Crystal  Symmetry  System  Method  Result  measured
orthorhombic MnCrO$_{4}$  Cmmm, #65  uniaxially strained by +1.6% along [001]  DFT (PBE)  lattice parameter along the a axis 6.255 Å; length of lattice vector b 6.259 Å; c-axis length 2.936 Å; ρ$_{calc}$ 4.938 g cm⁻³; average nearest-neighbor distance 1.908 Å; shortest O nearest-neighbour distance 1.908 Å  -
MoC  P3m1  +1.5% biaxial strain in the (0001) plane  DFT-LDA  lattice parameter along the a axis 3.558 Å; c-axis length 21.24 Å; ρ$_{calc}$ 7.701 g cm⁻³; average nearest-neighbor distance 2.051 Å; shortest C nearest-neighbour distance 2.033 Å; longest C bond length in the first coordination shell 2.181 Å  unstrained MoC (phase not stated): density = 9159 kg/m³
delafossite YCuO2  R-3m  -0.5% uniaxial strain along [0001]  DFT (PBEsol)  lattice parameter along the a axis 3.518 Å; c-axis length 16.85 Å; ρ$_{calc}$ 5.088 g cm⁻³; average nearest-neighbor distance 1.918 Å; shortest Cu nearest-neighbour distance 1.802 Å; longest Cu bond length in the first coordination shell 1.802 Å  unstrained YCuO2 (3-layer polytype, R-3m): a = 3.53, c = 17.13 Å (powder)
monoclinic Mo$_{2}$WNb  Pm, #6  -  DFT (PBE)  lattice parameter along the a axis 5.322 Å; length of lattice vector b 4.526 Å; c-axis length 5.527 Å; ρ$_{calc}$ 11.87 g cm⁻³; average nearest-neighbor distance 2.745 Å; conventional-cell β 100.0 degrees  -
monoclinic Mo$_{2}$Ta$_{2}$S$_{5}$Se$_{3}$  Pm, #6  (001)-plane biaxial strain: +1%  PBE+D3(BJ)  lattice parameter along the a axis 5.729 Å; length of lattice vector b 3.310 Å; c-axis length 12.21 Å; ρ$_{calc}$ 6.817 g cm⁻³; average nearest-neighbor distance 2.461 Å; shortest Mo nearest-neighbour distance 2.420 Å  -
orthorhombic CoW$_{2}$B$_{2}$  Immm, #71  uniaxially strained by -0.5% along [100]  DFT (PBEsol)  lattice parameter along the a axis 3.148 Å; length of lattice vector b 4.535 Å; c-axis length 7.060 Å; ρ$_{calc}$ 14.77 g cm⁻³; average nearest-neighbor distance 2.090 Å; shortest B nearest-neighbour distance 1.877 Å  CoW2B2 (Immm): a = 3.177 Å (quoted experimental cell, on the paper's own axes)
tetragonal BiNaTe$_{2}$  I4$_{1}$/amd, #141  -  DFT (r2SCAN)  lattice parameter along the a axis 6.313 Å; c-axis length 13.03 Å; ρ$_{calc}$ 6.231 g cm⁻³; average nearest-neighbor distance 3.139 Å; shortest Na nearest-neighbour distance 3.159 Å; longest Na bond length in the first coordination shell 3.384 Å  -
trigonal MgB$_{2}$Br$_{8}$  P$\bar{3}$m1, #164  -  PBE+D3(BJ)  lattice parameter along the a axis 6.890 Å; c-axis length 8.096 Å; ρ$_{calc}$ 3.418 g cm⁻³; average nearest-neighbor distance 2.078 Å; shortest Br nearest-neighbour distance 1.954 Å; longest Br bond length in the first coordination shell 2.056 Å  -
Ni2In3  P-3m1  -  DFT (PBEsol)  lattice parameter along the a axis 4.352 Å; c-axis length 5.285 Å; ρ$_{calc}$ 8.849 g cm⁻³; average nearest-neighbor distance 2.617 Å  a = 4.39 Å (experimental value quoted from a crystallographic compilation)
Ir2PtPdSi4  Pm  -  DFT (r2SCAN)  lattice parameter along the a axis 5.466 Å; length of lattice vector b 3.525 Å; c-axis length 6.068 Å; ρ$_{calc}$ 11.34 g cm⁻³; average nearest-neighbor distance 2.409 Å; conventional-cell β 90.16 degrees  -
rhombohedral Al$_{2}$Ga$_{2}$In$_{3}$P$_{7}$  R3m, #160  (10$\bar{1}$0)-plane biaxial strain: -1.2%  DFT-LDA  lattice parameter along the a axis 3.970 Å; c-axis length 67.21 Å; ρ$_{calc}$ 4.142 g cm⁻³; average nearest-neighbor distance 2.365 Å; shortest Al nearest-neighbour distance 2.323 Å; longest Al bond length in the first coordination shell 2.396 Å  -
rhombohedral TiCdPAs  R3m, #160  (0001)-plane biaxial strain: +2%  DFT (PBEsol)  lattice parameter along the a axis 4.281 Å; c-axis length 18.35 Å; ρ$_{calc}$ 4.554 g cm⁻³; average nearest-neighbor distance 2.401 Å; shortest As nearest-neighbour distance 2.525 Å; longest As bond length in the first coordination shell 2.732 Å  -
orthorhombic AlIn$_{2}$P$_{2}$As  Imm2, #44  -  DFT (PBEsol)  lattice parameter along the a axis 4.112 Å; length of lattice vector b 12.28 Å; c-axis length 5.811 Å; ρ$_{calc}$ 4.454 g cm⁻³; average nearest-neighbor distance 2.441 Å  -
monoclinic SnCo$_{4}$Li$_{3}$O$_{8}$  C2/m, #12  -  PBE+U  lattice parameter along the a axis 10.29 Å; length of lattice vector b 6.101 Å; c-axis length 6.079 Å; conventional-cell β 125.2 degrees  -
trigonal MoHfN$_{2}$  P$\bar{3}$m1, #164  (0001)-plane biaxial strain: -1.5%  DFT (PBE)  lattice parameter along the a axis 2.917 Å; c-axis length 5.843 Å; ρ$_{calc}$ 11.66 g cm⁻³; average nearest-neighbor distance 2.214 Å; shortest N nearest-neighbour distance 2.199 Å; longest N bond length in the first coordination shell 2.260 Å  -
monoclinic BiMgSbSe$_{4}$  C2/m, #12  uniaxially strained by +1% along [100]  DFT (PBE)  lattice parameter along the a axis 13.61 Å; length of lattice vector b 4.062 Å; c-axis length 15.89 Å; ρ$_{calc}$ 5.612 g cm⁻³; average nearest-neighbor distance 2.706 Å; shortest Se nearest-neighbour distance 2.638 Å  -
monoclinic NiPtGeSi  Pm, #6  -  DFT (PBE)  lattice parameter along the a axis 5.471 Å; length of lattice vector b 3.554 Å; c-axis length 5.992 Å; ρ$_{calc}$ 10.11 g cm⁻³; average nearest-neighbor distance 2.383 Å; conventional-cell β 90.24 degrees  -
Sr2TiRuO6  I4/m  -  DFT (PBE)  lattice parameter along the a axis 5.570 Å; c-axis length 7.889 Å; ρ$_{calc}$ 5.702 g cm⁻³; average nearest-neighbor distance 2.114 Å  -
SrLiSn  P63/mmc  +0.5% biaxial strain in the (0001) plane  DFT (PBEsol)  lattice parameter along the a axis 5.089 Å; c-axis length 14.77 Å; ρ$_{calc}$ 4.278 g cm⁻³; average nearest-neighbor distance 3.101 Å; shortest Li nearest-neighbour distance 2.948 Å; longest Li bond length in the first coordination shell 2.948 Å  -
Hf3Zr2O10  R-3m  +1.5% biaxial strain in the (10-10) plane  DFT (PBEsol)  lattice parameter along the a axis 3.535 Å; c-axis length 44.29 Å; ρ$_{calc}$ 8.990 g cm⁻³; average nearest-neighbor distance 2.161 Å; shortest O nearest-neighbour distance 2.155 Å; longest O bond length in the first coordination shell 2.230 Å  -
Ti3Co3GeSi2  P-62m  -  DFT (PBE)  lattice parameter along the a axis 6.050 Å; c-axis length 3.775 Å; ρ$_{calc}$ 6.233 g cm⁻³; average nearest-neighbor distance 2.421 Å; shortest Ge nearest-neighbour distance 2.412 Å; longest Ge bond length in the first coordination shell 2.668 Å  -
orthorhombic ReMo$_{2}$TaS$_{8}$  Pmm2, #25  (010)-plane biaxial strain: -1.5%  r2SCAN+D3(BJ)  lattice parameter along the a axis 3.188 Å; length of lattice vector b 11.99 Å; c-axis length 5.475 Å; ρ$_{calc}$ 6.471 g cm⁻³; average nearest-neighbor distance 2.392 Å; shortest S nearest-neighbour distance 2.372 Å  -
tetragonal Co$_{2}$Fe$_{2}$N  P4/mmm, #123  (001)-plane biaxial strain: -3.6%  DFT (PBE)  lattice parameter along the a axis 3.648 Å; c-axis length 3.774 Å; ρ$_{calc}$ 8.054 g cm⁻³; average nearest-neighbor distance 1.988 Å; shortest Co nearest-neighbour distance 1.887 Å; longest Co bond length in the first coordination shell 2.624 Å  -
monoclinic ordered Ge$_{1.5}$Si$_{1.5}$N$_{4}$  Pm, #6  (100)-plane biaxial strain: -0.75%  DFT (PBE)  lattice parameter along the a axis 7.887 Å; length of lattice vector b 2.992 Å; c-axis length 7.839 Å; ρ$_{calc}$ 4.269 g cm⁻³; average nearest-neighbor distance 1.767 Å; shortest Ge nearest-neighbour distance 1.816 Å  -
Cd5ZnS5Se  P3m1  -  DFT (PBE)  lattice parameter along the a axis 4.161 Å; c-axis length 20.51 Å; ρ$_{calc}$ 4.679 g cm⁻³; average nearest-neighbor distance 2.539 Å; shortest Zn nearest-neighbour distance 2.484 Å; longest Zn bond length in the first coordination shell 2.487 Å  -
monoclinic Si$_{2}$CGe  Cm, #8  (010)-plane biaxial strain: -2.4%  DFT (PBEsol)  lattice parameter along the a axis 18.09 Å; length of lattice vector b 3.478 Å; c-axis length 5.851 Å; ρ$_{calc}$ 4.022 g cm⁻³; average nearest-neighbor distance 2.027 Å; shortest C nearest-neighbour distance 1.867 Å  -
rhombohedral Sn$_{3}$HfS$_{8}$  R$\bar{3}$m, #166  uniaxially strained by -0.5% along [1$\bar{1}$00]  DFT (PBE)  lattice parameter along the a axis 7.439 Å; c-axis length 18.12 Å; ρ$_{calc}$ 4.523 g cm⁻³; average nearest-neighbor distance 2.583 Å; shortest Hf nearest-neighbour distance 2.575 Å; longest Hf bond length in the first coordination shell 2.578 Å  -
hexagonal AlB$_{2}$N$_{3}$  P$\bar{6}$m2, #187  -  rev-vdW-DF2  lattice parameter along the a axis 2.771 Å; c-axis length 19.26 Å; ρ$_{calc}$ 2.350 g cm⁻³; average nearest-neighbor distance 1.600 Å  -
rhombohedral AuPd  R$\bar{3}$m, #166  (0001)-plane biaxial strain: -0.5%  DFT (PBEsol)  lattice parameter along the a axis 2.818 Å; c-axis length 13.83 Å; ρ$_{calc}$ 15.88 g cm⁻³; average nearest-neighbor distance 2.818 Å; shortest Au nearest-neighbour distance 2.818 Å; longest Au bond length in the first coordination shell 2.822 Å  -
orthorhombic MgSiN2  Pna21  +0.5% biaxial strain in the (010) plane  DFT (PBE)  lattice parameter along the a axis 5.335 Å; length of lattice vector b 6.468 Å; c-axis length 5.052 Å; ρ$_{calc}$ 3.063 g cm⁻³; average nearest-neighbor distance 1.838 Å; shortest N nearest-neighbour distance 1.747 Å  MgSiN2 (Pna21): a = 5.282, b = 6.459, c = 4.986 Å (293 K, powder XRD, on the paper's own axes); unstrained MgSiN2 (Pna21): density = 3140 kg/m³, or 3.14 g/cm³ (ceramic, 300 K)
BaAl2HfO6  R32  -  DFT (PBEsol)  lattice parameter along the a axis 5.349 Å; c-axis length 13.10 Å; ρ$_{calc}$ 7.148 g cm⁻³; average nearest-neighbor distance 1.996 Å  -
monoclinic HfCl$_{4}$ (hafnium(IV) chloride)  P2/c, #13  (001)-plane biaxial strain: +0.75%  PBE+D3(BJ)  lattice parameter along the a axis 6.354 Å; length of lattice vector b 7.443 Å; c-axis length 6.168 Å; ρ$_{calc}$ 3.856 g cm⁻³; average nearest-neighbor distance 2.376 Å; shortest Cl nearest-neighbour distance 2.308 Å  HfCl4 (P2/c): a = 6.327, b = 7.377, c = 6.2 Å (diffraction, on the paper's own axes); unstrained HfCl4 (P2/c): density = 3.9 g/cm³